Relaxed structures from a DFT study of interstitial Ni in SiC (F-43m)

They can include metastable forms, forms that only their symmetry keeps from distorting, and reference structures, such as a clean host or a free molecule. Many lattices were held, and may come from another functional.

A supercell with the defect (32 C, 1 Ni and 32 Si atoms, charge +1, net moment 1 μB), relaxed in r2SCAN:
65
Lattice="0 8.7081 0 -8.7081 0 0 0 0 8.7081" pbc="T T T"
Si -2.18 2.195 0
Si -6.532 6.422 0.001
Ni -6.611 8.674 0.08
C -3.251 1.101 1.099
C -7.648 1.191 1.116
C -5.426 3.289 1.1
C -1.095 3.27 1.09
C -7.633 5.423 1.101
C -3.256 5.433 1.09
C -5.377 7.579 1.13
C -1.11 7.607 1.104
Si -2.179 0.005 2.192
Si -4.348 2.185 2.178
Si -0.023 2.201 2.2
Si -6.528 4.353 2.192
Si -2.174 4.353 2.181
Si -4.328 6.501 2.193
Si -0.003 6.528 2.18
Si -6.503 8.679 2.297
C -5.431 1.104 3.288
C -1.096 1.091 3.273
C -7.622 3.27 3.272
C -3.265 3.266 3.268
C -5.441 5.437 3.271
C -1.09 5.441 3.267
C -7.635 7.607 3.287
C -3.264 7.617 3.269
Si -4.336 0 4.357
Si -0.015 0.005 4.356
Si -6.531 2.195 4.356
Si -2.178 2.182 4.355
Si -4.349 4.354 4.355
Si -0.004 4.353 4.351
Si -6.528 6.516 4.356
Si -2.176 6.527 4.353
C -7.631 1.101 5.428
C -3.263 1.091 5.44
C -5.44 3.269 5.44
C -1.092 3.266 5.442
C -7.621 5.433 5.433
C -3.265 5.442 5.442
C -5.432 7.609 5.428
C -1.092 7.617 5.441
Si -6.529 0.004 6.441
Si -2.18 0 6.513
Si -4.341 2.191 6.517
Si -0.001 2.185 6.525
Si -6.53 4.355 6.51
Si -2.178 4.354 6.526
Si -4.349 6.53 6.526
Si -0.016 6.501 6.505
C -5.413 1.128 7.59
C -1.112 1.104 7.608
C -7.632 3.289 7.602
C -3.263 3.269 7.617
C -5.432 5.427 7.608
C -1.094 5.437 7.618
C -7.661 7.579 7.554
C -3.252 7.609 7.609
Si -4.264 0.004 8.706
Si -6.52 2.289 8.697
Si -4.334 4.355 8.706
Si -0.015 4.353 8.705
Si -2.179 6.516 8.705
Si -0.12 8.68 8.681

A supercell with the defect (108 C, 1 Ni and 108 Si atoms, charge +1, net moment 1 μB), relaxed in r2SCAN:
217
Lattice="0 13.0622 0 -13.0622 0 0 0 0 13.0622" pbc="T T T"
Si -4.355 0.001 0
Si -2.192 2.191 0.004
Si -4.355 4.36 0
Si -0.011 4.368 0
Si -10.884 6.53 -0.001
Si -6.524 6.532 -0.001
Si -2.183 6.531 -0.001
Si -8.694 8.692 0.002
Si -4.354 8.703 -0.001
Si -10.887 10.771 0.002
Si -6.519 10.875 0.001
Ni -10.968 13.024 0.082
C -7.6 1.103 1.098
C -3.268 1.09 1.09
C -12.002 1.196 1.117
C -9.778 3.294 1.1
C -5.439 3.271 1.09
C -1.1 3.277 1.089
C -11.975 5.444 1.09
C -7.612 5.449 1.09
C -3.268 5.445 1.089
C -9.795 7.617 1.09
C -5.438 7.616 1.089
C -1.094 7.614 1.091
C -11.987 9.774 1.101
C -7.607 9.782 1.089
C -3.27 9.791 1.091
C -9.728 11.932 1.132
C -5.442 11.972 1.089
C -1.113 11.96 1.104
Si -6.52 -0.001 2.186
Si -2.192 0.006 2.191
Si -8.701 2.187 2.179
Si -4.355 2.181 2.18
Si -0.027 2.207 2.204
Si -10.885 4.368 2.188
Si -6.527 4.358 2.179
Si -2.186 4.362 2.182
Si -8.703 6.531 2.181
Si -4.353 6.531 2.18
Si -0.004 6.53 2.181
Si -10.882 8.691 2.19
Si -6.52 8.698 2.181
Si -2.18 8.705 2.18
Si -8.679 10.848 2.196
Si -4.355 10.883 2.18
Si -0.006 10.879 2.183
Si -10.858 13.032 2.301
C -9.783 1.106 3.291
C -5.44 1.09 3.27
C -1.098 1.092 3.275
C -11.974 3.277 3.277
C -7.617 3.268 3.269
C -3.268 3.268 3.269
C -9.795 5.448 3.271
C -5.441 5.444 3.268
C -1.092 5.444 3.269
C -11.976 7.614 3.271
C -7.617 7.618 3.268
C -3.266 7.619 3.268
C -9.795 9.787 3.273
C -5.441 9.794 3.268
C -1.091 9.795 3.268
C -11.989 11.96 3.29
C -7.615 11.971 3.27
C -3.27 11.973 3.271
Si -4.355 0.001 4.359
Si -0.014 0.006 4.369
Si -10.889 2.191 4.37
Si -6.527 2.18 4.357
Si -2.185 2.182 4.362
Si -8.706 4.358 4.358
Si -4.355 4.357 4.357
Si -0.005 4.362 4.363
Si -10.885 6.531 4.36
Si -6.528 6.53 4.357
Si -2.18 6.532 4.357
Si -8.703 8.699 4.362
Si -4.353 8.706 4.357
Si -0.003 8.705 4.357
Si -10.881 10.87 4.37
Si -6.524 10.879 4.36
Si -2.18 10.884 4.357
Si -8.694 13.058 4.37
C -11.975 1.09 5.445
C -7.614 1.09 5.447
C -3.269 1.089 5.446
C -9.795 3.271 5.448
C -5.442 3.267 5.444
C -1.092 3.268 5.445
C -11.974 5.445 5.445
C -7.617 5.443 5.444
C -3.267 5.444 5.444
C -9.796 7.617 5.446
C -5.442 7.619 5.443
C -1.091 7.619 5.443
C -11.976 9.791 5.448
C -7.618 9.795 5.444
C -3.266 9.795 5.443
C -9.795 11.972 5.445
C -5.441 11.973 5.445
C -1.094 11.973 5.447
Si -10.885 0.001 6.532
Si -6.526 0 6.532
Si -2.182 0.001 6.532
Si -8.705 2.181 6.532
Si -4.355 2.179 6.532
Si -0.003 2.181 6.532
Si -10.885 4.36 6.532
Si -6.529 4.356 6.531
Si -2.18 4.357 6.532
Si -8.705 6.531 6.532
Si -4.354 6.531 6.531
Si -0.002 6.531 6.53
Si -10.884 8.703 6.532
Si -6.529 8.706 6.532
Si -2.179 8.706 6.53
Si -8.704 10.882 6.532
Si -4.354 10.882 6.531
Si -0.003 10.883 6.532
C -9.795 1.09 7.618
C -5.441 1.09 7.618
C -1.093 1.09 7.617
C -11.975 3.271 7.616
C -7.617 3.268 7.618
C -3.267 3.267 7.619
C -9.795 5.445 7.617
C -5.442 5.443 7.619
C -1.091 5.444 7.618
C -11.974 7.616 7.615
C -7.618 7.619 7.619
C -3.266 7.619 7.619
C -9.795 9.792 7.616
C -5.442 9.796 7.619
C -1.091 9.794 7.618
C -11.975 11.972 7.619
C -7.615 11.972 7.616
C -3.268 11.973 7.618
Si -8.697 0.004 8.697
Si -4.355 0 8.703
Si -0.009 -0.001 8.697
Si -10.882 2.19 8.696
Si -6.526 2.181 8.703
Si -2.18 2.18 8.705
Si -8.703 4.36 8.702
Si -4.354 4.356 8.706
Si -0.002 4.358 8.704
Si -10.884 6.532 8.701
Si -6.529 6.532 8.706
Si -2.18 6.53 8.705
Si -8.705 8.706 8.705
Si -4.355 8.706 8.706
Si -0.004 8.698 8.697
Si -10.886 10.875 8.696
Si -6.528 10.883 8.706
Si -2.183 10.879 8.701
C -11.984 1.103 9.777
C -7.613 1.091 9.79
C -3.27 1.09 9.791
C -9.794 3.274 9.789
C -5.441 3.268 9.794
C -1.091 3.268 9.794
C -11.975 5.449 9.789
C -7.616 5.444 9.793
C -3.267 5.443 9.795
C -9.794 7.615 9.791
C -5.442 7.619 9.795
C -1.091 7.618 9.794
C -11.974 9.782 9.784
C -7.618 9.795 9.795
C -3.267 9.795 9.795
C -9.785 11.963 9.779
C -5.439 11.972 9.792
C -1.093 11.971 9.792
Si -10.883 0.004 10.793
Si -6.52 0.004 10.874
Si -8.691 2.197 10.868
Si -4.355 2.181 10.882
Si -0.002 2.187 10.878
Si -10.882 4.37 10.869
Si -6.524 4.36 10.88
Si -2.18 4.358 10.883
Si -8.703 6.531 10.88
Si -4.354 6.531 10.882
Si -0.003 6.531 10.88
Si -10.887 8.692 10.871
Si -6.528 8.706 10.882
Si -2.185 8.699 10.88
Si -0.019 10.848 10.856
Si -8.702 10.883 10.879
Si -4.355 10.882 10.881
Si -2.193 13.058 10.871
C -9.766 1.131 11.943
C -12.017 11.932 11.905
C -5.441 1.09 11.972
C -1.114 1.106 11.96
C -11.985 3.294 11.955
C -7.611 3.274 11.971
C -3.271 3.271 11.972
C -9.794 5.445 11.971
C -5.44 5.445 11.972
C -1.094 5.448 11.972
C -11.975 7.617 11.972
C -7.614 7.615 11.971
C -3.269 7.617 11.973
C -9.785 9.777 11.962
C -5.439 9.792 11.972
C -1.096 9.787 11.972
C -7.602 11.963 11.962
C -3.268 11.972 11.973
Si -0.124 13.032 13.036
Si -8.616 0.004 13.06
Si -6.519 2.19 13.059
Si -10.875 2.292 13.052
Si -8.692 4.37 13.059
Si -0.013 8.691 13.059
Si -2.193 10.87 13.058

A supercell with the defect (32 C, 1 Ni and 32 Si atoms, charge +1, net moment 1 μB), relaxed in HSE06 with r2SCAN's correction to the forces for the k-mesh:
65
Lattice="0 8.6873 0 -8.6873 0 0 0 0 8.6873" pbc="T T T"
Si -6.516 6.403 0
Ni -6.607 8.665 0.09
C -3.244 1.097 1.097
C -7.628 1.187 1.113
C -5.411 3.283 1.098
C -1.093 3.261 1.087
C -7.615 5.409 1.1
C -3.248 5.421 1.088
C -5.37 7.558 1.12
C -1.109 7.587 1.102
Si -2.175 0.004 2.188
Si -4.338 2.18 2.174
Si -0.025 2.2 2.196
Si -6.512 4.343 2.188
Si -2.17 4.343 2.175
Si -4.317 6.488 2.186
Si -0.003 6.511 2.175
Si -6.485 8.658 2.301
C -5.416 1.1 3.284
C -1.093 1.088 3.265
C -7.603 3.261 3.265
C -3.257 3.258 3.26
C -5.428 5.425 3.263
C -1.087 5.427 3.259
C -7.618 7.587 3.281
C -3.256 7.597 3.261
Si -4.323 0 4.347
Si -0.017 0.004 4.347
Si -6.515 2.19 4.347
Si -2.173 2.177 4.345
Si -4.338 4.344 4.343
Si -0.003 4.343 4.342
Si -6.512 6.499 4.346
Si -2.171 6.513 4.342
C -7.613 1.097 5.415
C -3.255 1.088 5.427
C -5.426 3.261 5.426
C -1.088 3.258 5.429
C -7.603 5.421 5.42
C -3.257 5.428 5.429
C -5.418 7.59 5.415
C -1.09 7.597 5.428
Si -6.511 0.004 6.422
Si -2.175 0 6.495
Si -4.328 2.188 6.5
Si -0.002 2.18 6.509
Si -6.513 4.346 6.493
Si -2.172 4.344 6.509
Si -4.337 6.513 6.509
Si -0.015 6.488 6.488
C -7.637 7.557 7.541
C -5.398 1.123 7.57
C -1.112 1.1 7.587
C -7.614 3.283 7.583
C -3.255 3.261 7.598
C -5.417 5.411 7.589
C -1.091 5.425 7.599
C -3.243 7.59 7.59
Si -4.251 0.004 8.682
Si -2.175 2.19 8.686
Si -6.503 2.291 8.675
Si -4.322 4.346 8.685
Si -0.016 4.343 8.684
Si -2.174 6.498 8.684
Si -0.13 8.658 8.656

A supercell with the defect (32 C, 1 Ni and 32 Si atoms, charge +1, net moment 1 μB), relaxed in PBEsol with r2SCAN's correction to the forces for the k-mesh:
65
Lattice="0 8.7165 0 -8.7165 0 0 0 0 8.7165" pbc="T T T"
Si -6.546 2.287 0.008
Si -4.342 4.355 0.001
Si -0.02 4.36 0.001
Si -6.538 6.428 0
Si -2.177 6.523 0.001
Si -4.245 8.697 0.02
C -7.66 1.132 1.123
C -3.249 1.107 1.105
C -5.438 3.293 1.11
C -1.095 3.272 1.096
C -7.643 5.432 1.105
C -3.264 5.441 1.094
C -1.107 7.617 1.104
C -5.405 7.59 1.159
Si -4.357 2.186 2.185
Si -0.013 2.192 2.191
Si -6.539 4.36 2.199
Si -2.177 4.356 2.184
Si -4.342 6.506 2.201
Si -0.004 6.538 2.183
Si -2.177 8.715 2.196
Si -6.535 0.002 2.271
C -5.439 1.103 3.288
C -1.096 1.093 3.275
C -7.633 3.272 3.274
C -3.269 3.27 3.273
C -5.448 5.44 3.281
C -1.092 5.448 3.272
C -7.641 7.617 3.286
C -3.268 7.625 3.273
Si -4.343 0.006 4.357
Si -6.536 2.199 4.356
Si -2.179 2.183 4.358
Si -4.354 4.358 4.36
Si -0.005 4.356 4.356
Si -6.539 6.523 4.356
Si -2.18 6.53 4.359
Si -0.017 8.715 4.355
C -7.642 1.107 5.428
C -3.266 1.092 5.445
C -5.448 3.272 5.445
C -1.094 3.27 5.448
C -7.631 5.441 5.443
C -3.271 5.447 5.45
C -5.436 7.614 5.43
C -1.094 7.625 5.447
Si -6.558 8.696 6.424
Si -2.179 0.006 6.522
Si -4.338 2.2 6.517
Si -0.006 2.186 6.536
Si -6.539 4.355 6.521
Si -2.182 4.358 6.533
Si -4.355 6.535 6.535
Si -0.023 6.506 6.52
C -1.108 1.103 7.618
C -5.421 1.178 7.603
C -7.647 3.292 7.617
C -3.266 3.272 7.627
C -5.438 5.43 7.617
C -1.102 5.44 7.627
C -7.697 7.588 7.584
C -3.252 7.614 7.615
Si -0.092 0.002 8.714
Si -2.177 2.199 8.715
Ni -6.482 8.673 8.659
